First-principles data

According to HSEsol, the Na₂ThP₂(101̄1) surface [P3̄m1, #164] (10.1 Å thin film) has a theoretical smallest direct gap of 1.816 eV. At the GFN1-xTB (tight binding) level, ordered Sn₀.₂Si₀.₈C [Cm, #8] shows a theoretical widest gap near the Fermi level of 1.789 eV and a theoretical gap between filled and empty levels of 1.789 eV. At the r²SCAN level, a (0001) film of MnAu3 (about 9 Å thick) (remark: not the ground state; doubtful) shows a density of states within about 0.2 eV of the Fermi level of 0.423 states/eV per atom and a spin polarisation near the Fermi level of 10.24 %. According to PBEsol+D3, LaAlGeO₅ [C2/c, #15] has a volume of 11.8 Å³/atom. According to r²SCAN, sulfur at the selenium position in Ga₂Se₂Te [I4₁md, #109] (substitution level 1/12) has a substitution energy of -0.20 eV. At the EAM (force field) level, the ZrAu₂Al(101̄0) surface [P6₃/mmc, #194] (3.8 Å thin film) shows a surface energy of 1.32 J/m2. According to r²SCAN, a neutral aluminum monovacancy in Al₃PO₇ [R3m, #160] (33-atom cell, chemical potentials of the pure elements) has a formation energy of 13.29 eV. According to r²SCAN, the (010) surface of HfPtSi [P21/m] (5.8 Å film) has a work function of 4.50 eV. According to HSE06, a neutral oxygen monovacancy (site 1 of 2) in RbCO₂ [Pbam, #55] (supercell size: 32 atoms) has a theoretical widest gap near the Fermi level of 2.412 eV and a theoretical gap between filled and empty levels of 2.308 eV. At the MACE-MPA-0 (machine-learned potential) level, Ge₃C [R3̄m, #166] shows a formation energy of 0.52 eV/atom. According to PBEsol, perovskite gadolinium manganite (remark: not the ground state) has a theoretical band gap of 0.00 eV. Experiment gives it a band gap of 1.2 eV (UV-visible absorption). According to HSE06, the ScAgSe₂(010) surface [P2₁2₁2₁, #19] (9.8 Å thin film) has an electron affinity of 3.94 eV. At the HSE06 level, the ScMnSi(100) surface [P4/nmm, #129] (9.4 Å thin film) shows a net magnetic moment of 1.06 μB/atom. According to PBEsol, the silver gallium ditelluride(010) surface [P2₁/c, #14] (8.2 Å thin film) has an electron affinity of 4.03 eV. According to HSE06, hafnium pentatelluride [Cmcm, #63] has a theoretical gap between filled and empty levels of 0.022 eV. At the r²SCAN+rVV10 level, InClBr2 [P1] shows a volume of 29.6 Å³/atom. At the PET-OMat-S (machine-learned potential) level, WIr₅Al₄ [P4/mmm, #123] shows a shear modulus (Hill average) of 134.4 GPa, a Young's modulus (Hill average) of 341.5 GPa, an elastic constant C11 of 462.8 GPa, an elastic constant C12 of 114.9 GPa, an elastic constant C13 of 185.8 GPa and an elastic constant C33 of 338.0 GPa. At the PBEsol level, the CaZnSn(110) surface [F4̄3m, #216] (11.7 Å thin film) shows a surface energy of 0.92 J/m2. At the r²SCAN level, Br substituting for Se (next to 3 Pt) in Pt3NiSe8 [R-3m] (1 in 32) shows a density of states within about 0.4 eV of the Fermi level of 0.247 states/eV per atom. At the r²SCAN+SOC level, the monoclinic Pt₃Si(010) surface (3.9 Å thin film) shows a theoretical band gap of 0.00 eV. At the PBEsol level, the AgCuHgSiS₄(100) surface [I4̄, #82] (8.3 Å thin film) shows an electron affinity of 5.59 eV. At the HSE06+D3(BJ) level, a sheet of Co2AsTe2 [P63/mmc] (2 layers) (remark: doubtful) shows a work function of 5.03 eV. At the HSE06 level, SnGeN2 [Ima2] shows a hole mass (harmonic mean over directions) of 0.577 m_e. According to HISS+SOC, a 2D slab of Pt₃Se₄Te₂ [Cm, #8] (1L) (remark: doubtful: this k-mesh is coarse for a metal) has an ionization energy of 5.26 eV.